DFT results

MACE-MPA-0 (machine-learned potential) gives La2Si2O7 (C2/m) a K0 of 112 GPa. PET-OMat-S (machine-learned potential) gives Fe2IrAl3 (P4/mmm) a K0 of 185 GPa. PET-OMat-S (machine-learned potential) gives NiAgAs (F-43m) a K0 of 107 GPa. r2SCAN predicts that V2WMn2 (R-3m) has a K0 of 259 GPa. PET-MAD-S 1.6 (machine-learned potential) predicts that Hf2AlC MAX phase (P63/mmc) has a K0 of 133 GPa. PBEsol predicts that Pt2Cu7 (P-31m) has a K0 of 194 GPa. PET-OMat-S (machine-learned potential) predicts that VC (P-6m2) has a K0 of 307 GPa. MACE-MPA-0 (machine-learned potential) predicts that MnAl2TiO6 (R3) (remark: not the ground state) has a K0 of 191 GPa. r2SCAN gives La6O6SeS2 (P-31m) a K0 of 102 GPa. r2SCAN gives La2AgHg (Fm-3m) a K0 of 55 GPa. r²SCAN+D3(BJ) gives Ca2PbCl6 (P-31m) a K0 of 18 GPa. PET-OMAD-S (machine-learned potential) predicts that MgAg2GeTe4 (P1) has a K0 of 43 GPa. PET-OMAD-S (machine-learned potential) gives LiAg2VS3Se (Cm) a K0 of 19 GPa. PET-OMAD-S (machine-learned potential) predicts that SnPb5SeTe5 (Cm) has a K0 of 42 GPa. PET-OMAD-S (machine-learned potential) predicts that HfTa4W5 (P4/mmm) has a K0 of 212 GPa. r2SCAN predicts that GdAu2Mg (Fm-3m) (lattice fixed to that of GdAu2Li) has a K0 of 99 GPa. r2SCAN gives Fe2NiSn3 (Cmmm) a K0 of 83 GPa. PBEsol predicts that HfTiO4 (Cmmm) has a K0 of 230 GPa. Experiment gives HfTiO4 (columbite-type (alpha-PbO2), disordered cations, Pbcn) a bulk modulus of 147 GPa (ceramic, 300 K, high-pressure x-ray diffraction). PBEsol+D3(BJ) gives CuTlTe2 (P-4m2) a K0 of 52 GPa. PBEsol gives MgNbCo2 (Fm-3m) a K0 of 172 GPa. PET-OMat-S (machine-learned potential) gives CoTaNbSb3 (I212121) a K0 of 122 GPa. r2SCAN gives ordered Sn0.5Ge0.5 (Pmma) a K0 of 54 GPa. PET-MAD-S 1.6 (machine-learned potential) gives V4ZrC4 (I4/m) a K0 of 203 GPa. PET-OMat-S (machine-learned potential) gives Au2Sn3 (P63/mmc) a K0 of 64 GPa. r2SCAN gives PbCuF4 (C2/m) a K0 of 51 GPa. PBEsol predicts that Ca2GeO4 (I4/mmm) (at a pressure of 16 GPa) has a K0 of 219 GPa. PET-OMat-S (machine-learned potential) gives alpha-NbO2 (I41/a) a K0 of 218 GPa. In the lab, it shows a bulk modulus of 234.19 GPa (tetragonal, 296 K, isothermal, Hill average from single-crystal constants, ultrasonic pulse). EAM (force field) gives FeCoPd2 (P3m1) a K0 of 175 GPa. PBEsol gives TaMnPd6 (P4/mmm) (at a pressure of 10 GPa) a K0 of 255 GPa. MACE-MPA-0+D3(BJ) (machine-learned potential) gives SrRhO6Br (P312) a K0 of 64 GPa. PBEsol gives SrSbO3 (C2/m) a K0 of 137 GPa. PBEsol gives CoPt4Zn (P4/mmm) a K0 of 247 GPa.